Computed values

1. orthorhombic ZnHgSeTe in Pmm2, (100) biaxial strain, ε = +1%: Stillinger-Weber (force field) volume per atom 28.2 Å3/atom
2. Cu2ZnSnSTe3 in P1: DFT-PBEsol volume per atom 25.6 Å3/atom
3. orthorhombic YGaN2 in Pmc21: DFT-PBE volume per atom 14.7 Å3/atom
4. monoclinic HfPtTe4 in P2/m: vdW-DF-C09 volume per atom 27.8 Å3/atom
5. hexagonal Be3In in P-6m2: DFT-r2SCAN volume per atom 13.4 Å3/atom
6. trigonal Zr2TiS3Se3 in P3m1: PBE+D3(BJ) (remark: doubtful) volume per atom 21.8 Å3/atom
7. monoclinic Mo2S3Se in P21/m, (001) biaxial strain, ε = +2.4%: DFT (LDA) volume per atom 18.3 Å3/atom
8. orthorhombic CaMgB8 in Pmn21, (001) biaxial strain, ε = -1.5%: DFT-PBE volume per atom 9.2 Å3/atom
9. Ti8C5 in R-3m, -1.5% uniaxial strain along [0001]: DFT-PBE volume per atom 12.3 Å3/atom
10. tetragonal WMoO6 in P4/n, under uniaxial strain of -2% in the [100] direction: DFT-PBEsol volume per atom 13.3 Å3/atom
11. tetragonal KBiTi2O6 in P4/mmm: DFT-PBEsol volume per atom 11.8 Å3/atom
12. zinc-blende gallium nitride in F-43m, under uniaxial strain of +2.25% in the [111] direction: Tersoff (force field) volume per atom 11.5 Å3/atom [experiment: unstrained GaN (P63mc): volume = 11.52 Å³/atom (diffraction)]
13. CsCl-type YZn, at 4 GPa: PET-OMat-S (machine-learned potential) volume per atom 21.5 Å3/atom [experiment: YZn (Pm-3m) at ambient pressure: volume = 22.90 Å³/atom (diffraction)]
14. orthorhombic PdFeCoNi in Pmmm: SevenNet-0 (machine-learned potential) volume per atom 12.3 Å3/atom
15. orthorhombic WMoN2 in Pmm2, under uniaxial strain of +0.75% in the [010] direction: r2SCAN+rVV10 volume per atom 10.2 Å3/atom
16. trigonal GeSi3 in P3m1: GFN1-xTB (tight binding) volume per atom 22.5 Å3/atom
17. MgZn3P2S in P4/mmm: PET-MAD-S 1.6 (machine-learned potential) volume per atom 18.8 Å3/atom
18. rhombohedral IrCo in R-3m, under uniaxial strain of +2.4% in the [11-20] direction: DFT (LDA) volume per atom 12.3 Å3/atom
19. Li5TaO5 in C2/m: PET-MAD-S 1.6 (machine-learned potential) volume per atom 9.7 Å3/atom
20. tetragonal YBi2Pb in P4/mmm: PET-OMat-S (machine-learned potential) volume per atom 30.4 Å3/atom
21. rhombohedral Li2TaSbO6 in R-3: DFT-PBE volume per atom 10.8 Å3/atom
22. L10 PdPt: MACE-MPA-0 (machine-learned potential) volume per atom 15.4 Å3/atom
23. tetragonal Y2PN in P4/mmm: DFT-PBE volume per atom 19.0 Å3/atom
24. monoclinic In6Sn in C2/m, (001) biaxial strain, ε = +0.75%: DFT-PBEsol volume per atom 26.0 Å3/atom
25. rhombohedral LaAlO3 in R-3c, at 6 GPa: DFT-PBEsol volume per atom 10.5 Å3/atom [experiment: LaAlO3 (R-3c) at ambient pressure: volume = 10.85 Å³/atom (diffraction)]
26. rhombohedral ScZnAlO4 in R3m, (0001) biaxial strain, ε = -0.75%: DFT (LDA) volume per atom 10.4 Å3/atom
27. SnZnSeTe in P3m1: DFT-PBE volume per atom 32.7 Å3/atom
28. GaAlP2 in P3m1: DFT-PBEsol volume per atom 20.3 Å3/atom
29. monoclinic Co2NiSn2S2 in C2/m: DFT-PBEsol volume per atom 15.2 Å3/atom
30. orthorhombic NbTi3C4 in Pmmm, (001) biaxial strain, ε = +1.2%: PET-OMAD-S (machine-learned potential) volume per atom 10.3 Å3/atom
31. rhombohedral Ga3AlO6 in R3, (0001) biaxial strain, ε = +3%: DFT-PBE volume per atom 10.2 Å3/atom
32. orthorhombic VNbO4 in Pmmm, ISPIN = 1: DFT-PBE volume per atom 11.0 Å3/atom